First-principles data

Experiment gives Te (P3121) at ambient pressure a volume of 33.99 Å³/atom (diffraction).
Task: estimate the r2SCAN+rVV10 result for tellurium-I (at 3 GPa).
Answer: cell volume per atom 31.2 Å³ per atom

Task: estimate the DFT-PBEsol result for YSc2N3 (space group I4/mmm) (+1.6% biaxial strain in the (001) plane) (remark: without LO-TO splitting).
Answer: maximum zone-center phonon frequency (no LO-TO splitting) 594 1/cm

Task: estimate the DFT-r2SCAN result for sodium antimonate (NaSbO3) (space group Cmcm).
Answer: structural energy difference relative to the Pnma form 12.47 meV/atom

As measured, Ir (Fm-3m) at ambient pressure has a volume of 14.15 Å³/atom (diffraction).
Task: estimate the DFT-r2SCAN result for hcp iridium (space group P63/mmc) (at 20 GPa).
Answer: cell volume per atom 13.7 Å³ per atom

Task: estimate the MACE-MPA-0 (machine-learned potential) result for Cs2LaTa2O8 (space group P4/mmm) (-0.8% uniaxial strain along [100]).
Answer: elastic strain energy 0.553 meV/atom and applied uniaxial stress (σ > 0 for tension) -1.244 GPa

Q: What does DFT-PBEsol give for Cd4SSeTe2 (space group P3m1) (-0.75% biaxial strain in the (0001) plane)?
A: The theoretical bandgap is 0.00 eV.

Task: estimate the GFN1-xTB (tight binding) result for Al4PAs2Sb (space group Pm) (-2.25% biaxial strain in the (010) plane, other dimensions held) (remark: without LO-TO splitting).
Answer: maximum zone-center phonon frequency (no LO-TO splitting) 461 1/cm

Task: estimate the DFT-PBEsol result for NaCdP (space group P63mc) (remark: without LO-TO splitting).
Answer: maximum zone-center phonon frequency (no LO-TO splitting) 277 1/cm

Task: estimate the MACE-MPA-0 (machine-learned potential) result for TaNb2MoCo8 (space group R3m).
Answer: lowest ω_opt(Γ) (< 0 if imaginary) 52.81 1/cm

Q: What does rev-vdW-DF2 give for hafnium ditelluride (HfTe2) (space group P-3m1) (+1.2% uniaxial strain along [0001])?
A: The cell volume per atom is 31.0 Å³ per atom.

Task: estimate the GW (G0W0 from LDA) result for HfSnSSe3 (space group P3m1) (+2% biaxial strain in the (0001) plane).
Answer: theoretical min. direct gap 1.559 eV

Task: estimate the DFT-PBE result for La2ScTl9 (space group P-3m1) (on the lattice of La2ScIn9).
Answer: N(E) within ~0.4 eV of E_F 0.481 states/eV per atom

Q: What does DFT-PBE give for ScTaMn4 (space group P-6m2)?
A: The N(E) within ~0.4 eV of E_F is 1.270 states/eV per atom.

Task: estimate the DFT-PBEsol result for Pb2GaTaN4 (space group P4mm) (at 3 GPa).
Answer: theoretical bandgap 0.51 eV

Q: What does DFT-PBEsol give for aluminum antimonate (AlSbO4) (space group P3121)?
A: The theoretical bandgap is 2.58 eV.

Q: What does DFT (LDA) give for antifluorite sodium sulfide (+0.5% biaxial strain in the (001) plane)?
A: The theoretical min. direct gap is 2.188 eV.